With DFT (LDA), we obtain for the RuMoV2(110) surface (Fm-3m) (8.5 Å thick film) a calculated band gap of 0.00 eV. Calculations on a 2D sheet of MoTaS4 (Pm) (1-layer slab) with r2SCAN+rVV10 yield a calculated band gap of 0.00 eV. Calculations on the Cd2MgTe3(11-20) surface (P3m1) (4.7 Å thick film) with r2SCAN+D4 yield a calculated band gap of 2.62 eV. Calculations on the GaBP2(11-20) surface (P3m1) (7.1 Å thick film) with HSE06@PBE yield a calculated band gap of 1.66 eV. With PBE+D3(BJ), we obtain for Mo2S2SeTe (Pm) a calculated band gap of 0.57 eV. With rev-vdW-DF2, we obtain for a 2D sheet of WTaS4 (Cm) (2 layers thick) a calculated band gap of 0.00 eV. With LAK, we obtain for a 2D sheet of scandium sesquitelluride (R-3m) (2 layers thick) a calculated band gap of 0.69 eV. With PBE+D3(BJ), we obtain for a 2D sheet of 4H-cadmium diiodide (3 layers thick) a calculated band gap of 2.27 eV. Experimentally, CdI2 (P63mc) has a band gap of 3.2 eV (an indirect gap, at an unstated temperature, by optical absorption, on a single crystal). With r2SCAN0, we obtain for rock-salt strontium monotelluride (Fm-3m) a calculated band gap of 3.34 eV. When it is measured, the smallest direct gap is 3.6 eV (optical spectroscopy). Calculations on a 2D sheet of tin(II) oxide (Pmn21) (2 layers thick) with HSE06@PBE yield a calculated band gap of 2.83 eV. In the lab, SnO (P4/nmm) shows an optical gap of 4.2 eV (nanostructure, 1 layer, electron energy-loss onset). Calculations on Ga4P2AsSb (R3m) with HSEsol yield a calculated band gap of 0.42 eV. Calculations on a 2D sheet of zirconium(IV) telluride (P-3m1) (3 layers thick) with rSCAN yield a calculated band gap of 0.00 eV. With DFT (LDA), we obtain for Pb3CdRh2 (Fmm2) a calculated band gap of 0.00 eV. Calculations on Bi3Sb3Se4Te5 (Cm) with r2SCAN+D3(BJ)-ATM yield a calculated band gap of 0.17 eV. With DFT-PBE, we obtain for CaPbS2 (R-3m) a calculated band gap of 1.73 eV. With DFT-r2SCAN, we obtain for a (11-20) slab of nickel monoarsenide (thickness ≈ 7 Å, Co substituted for the outermost Ni) a calculated band gap of 0.00 eV. Calculations on hexagonal tungsten silicide with DFT-HSE06 yield a calculated band gap of 0.49 eV. Experiment gives WSi2 (hexagonal, P6222) a band gap of 0.4 eV (film, from temperature dependence of resistivity, resistivity versus temperature). With PBE0@PBE, we obtain for hafnium zirconate (Pban) a calculated band gap of 6.98 eV. With DFT-r2SCAN, we obtain for β-tritin tetranitride a calculated band gap of 0.53 eV. Experimentally, Sn3N4 (γ, spinel, Fd-3m) has a band gap of 1.6 eV (direct, approximate). Calculations on cadmium diarsenide (I4122) with HSE06@PBE yield a calculated band gap of 0.88 eV. When it is measured, the band gap is 1.0 eV (298 K). With PBEsol+D3, we obtain for the wurtzite gallium(III) antimonide(11-20) surface (P63mc) (6.5 Å thick film) a calculated band gap of 0.51 eV. In experiments on GaSb (P63mc), the band gap is 0.84 eV (nanostructure, monochromated valence EELS onset). Calculations on a 2D sheet of GeBiSbTe4 (R3m) (1-layer slab) with DFT-HSE06 yield a calculated band gap of 0.63 eV. In the lab, bulk GeBiSbTe4 (trigonal, R-3m) shows a band gap of 0.2 eV. Calculations on a 2D sheet of NbTaHf2Se8 with MS2 yield a calculated band gap of 0.00 eV. With DFT (LDA), we obtain for AgCoV (Imm2) (remark: doubtful) a calculated band gap of 0.00 eV.